Computed values

compound  space group  case  experimental value  method  computed band gap [eV]
β-LiAsSe2  -  -  band gap = 1.11 eV (powder)  DFT (PBE)  0.46
Ba2RuPbO6  P4/mmm  +3.6% uniaxial strain along [100]  -  DFT (PBE)  0.00
ordered InP0.25As0.75  P-43m  +1.6% uniaxial strain along [111], other dimensions held  -  HSE06 hybrid DFT  0.30
ordered MoSe1.5Te0.5  P-3m1  P-3m1 order with 24% unlike pairs  MoSe1.5Te0.5 (alloy, P63/mmc): optical gap = 1.42 eV (1 layer, photoluminescence peak)  HSE06@PBE  0.74
rorisite (CaFCl)  P4/nmm  at 5 GPa  -  HSE06@PBE  7.18
GeSi2O6  C222  +2% biaxial strain in the (100) plane  -  r2SCAN meta-GGA  4.89
ZrN  P63/mmc  -3% biaxial strain in the (0001) plane  unstrained ZrN (phase not stated): band gap = 0 eV (metallic, no gap)  DFT-LDA  0.00
Na3Li3CdBr8  C2/m  -  -  HSE06@PBE  4.50
ordered Ta0.4Nb0.6As  C2/m  -  -  WC  0.00
Zn3S2Se  Cc  -  -  HSE06@PBE  3.21
TiTaMo2  Imm2  +3% biaxial strain in the (100) plane, other dimensions held  -  DFT (PBEsol)  0.00
ScYO3  R3c  -  ScYO3 (phase not stated): band gap = 5.8 eV (film, co-sputtered on Ge)  HSEsol  6.22